Computed values

1. MgZnSn2O6 (space group R3), Bi on the Zn site, 1 out of 4: GGA-PBEsol lattice constant a 5.373 Å, lattice constant c 14.22 Å, mean distance from the doped site to its 3 nearest neighbours 2.277 Å, change in volume per atom 4.134 %
2. WMo3Se8 (space group Pmm2): rev-vdW-DF2 lattice constant a 3.303 Å, lattice constant b 13.04 Å, lattice constant c 5.721 Å
3. LiSc2NbO6 (space group Pm): GGA-PBE (remark: doubtful: it includes the strain energy of another functional's geometry) energy of formation -2.95 eV/atom
4. Ge2SSe (space group P21/m): rev-vdW-DF2 volume 22.2 Å³/atom
5. Al3InN4 (space group Pm-3m), neutral Al-on-In antisite defect, 32-atom supercell, referenced to the pure elements: GGA-PBE defect formation energy -4.93 eV
6. Pb5S2Se3 (space group C2/m), (110) surface, 12.3 Å film: LDA ionization energy 4.84 eV
7. high quartz (silicon dioxide): vdW-DF-cx volume 14.0 Å³/atom; vs measured: volume = 13.23 Å³/atom (diffraction)
8. Hf3ZrNb4N8 (space group P-6m2), B substituting for N (next to 3 Hf and 3 Nb), 1 in 16: r²SCAN substitution energy 2.07 eV
9. WHf2TiO8 (space group C222): r²SCAN net moment 0.16 μB/atom
10. Ta2O5 (tantala) (space group Cmmm), (010) surface, t_film = 19.5 Å: HSE06@PBE computed band gap 2.78 eV; vs measured: bulk Ta2O5 (phase not stated): band gap = 4.2 eV (300 K)
11. HgZnS2(11-20) surface (space group P3m1), t_film = 3.9 Å: GGA-PBEsol mean distance to the nearest neighbour 2.297 Å, distance between the film's outermost nuclei 2.563 Å, shortest distance between two atoms 2.244 Å
12. ZrSiC2 (space group P63mc): PET-MAD-S 1.6 (machine-learned potential) lowest optical phonon at the zone centre (negative if imaginary) 67.56 cm⁻¹
13. Nb (niobium metal), (001)-oriented film, about 10 Å thick, with silver in place of the outermost niobium: GGA-PBEsol density of states within about 0.2 eV of the Fermi level 1.035 states/eV per atom
14. delta-WN (space group P-6m2), under +0.8% of biaxial strain in the (0001) plane: LAK density of states within about 0.4 eV of the Fermi level 0.496 states/eV per atom
15. MnP-type PdSi (space group Pnma), (010) surface, 5.2 Å film: GGA-PBE (remark: doubtful) density of states within about 0.2 eV of the Fermi level 0.391 states/eV per atom
16. ScAl5N6 (space group Cm), neutral N vacancy (site 2 of 6), 36-atom cell: r²SCAN net spin moment of the cell 1 μB, largest spin moment on one atom 0.179 μB
17. In2GaAs3(100) surface (space group I-4m2), t_film = 4.2 Å: rev-vdW-DF2 electron affinity 4.02 eV
18. RbCd3HgAs3 (space group Pmm2): LAK computed band gap 0.21 eV
19. Mg2Ag5 (space group C2/m), (001) surface, 6.6 Å film: MACE-MPA-0 (machine-learned potential) surface energy 0.91 J/m2
20. MgZnO2(010) surface (space group Pmc21), t_film = 11.4 Å: LDA ionization energy 6.73 eV
21. NbN (niobium mononitride) (space group I41md): GGA-PBE lattice constant a 2.912 Å, lattice constant c 10.34 Å, density 8.104 g/cm³, mean distance to the nearest neighbour 2.225 Å, mean distance from Nb to its 6 nearest neighbours 2.240 Å; vs measured: NbN (hexagonal): density = 8.4 g/cm³
22. Al3Zn (space group Pm-3m), (111) surface, 9.3 Å film: GGA-PBEsol (remark: doubtful: it includes the strain energy of another functional's geometry) surface energy 0.92 J/m2
23. LiRhAl2 (space group Fm-3m), Cd on the Al site, 1 out of 16: r²SCAN density of states within about 0.4 eV of the Fermi level 0.357 states/eV per atom
24. Ru2ZnSi (space group P4/mmm), Fe substituting for Ru, 6.25% Fe: GGA-PBEsol lattice constant a 2.904 Å, lattice constant c 6.019 Å, mean distance from the doped site to its 13 nearest neighbours 2.658 Å, change in volume per atom -0.251 %
25. Ni2SbTe2 (space group P63/mmc), free-standing 2D crystal, 3-layer stack: LDA work function 4.93 eV
26. Mo2S3Se (space group P3m1), Cl substituting for S (site 3 of 3), 1 in 12: optB86b-vdW (remark: doubtful: it includes the strain energy of another functional's geometry) substitution energy 1.13 eV
27. GeSc2Te4, Hg substituting for Sc in a sheet, 1 in 8: GGA-PBEsol (remark: doubtful) work function 5.39 eV
28. Zr2TaRuO8 (space group Imm2): GGA-PBEsol net moment 0.08 μB/atom
29. Ag (space group Fm-3m), (111) surface, 9.6 Å film: RPBE surface energy 0.58 J/m2; vs measured: Ag (Fm-3m): mean surface energy = 1.086 J/m²
30. NbWV2O8 (space group Cmm2), neutral Nb-on-vanadium antisite defect (site 2 of 2), 24-atom supercell, referenced to the pure elements: GGA-PBEsol (remark: doubtful) defect formation energy -0.02 eV
31. Mg2ZnHgSTe3 (space group Pmm2): PET-MAD-S 1.6 (machine-learned potential) volume 29.8 Å³/atom
32. Cs2CoNiCl6 (space group P-3m1): HSE largest spin moment on one atom 2.676 μB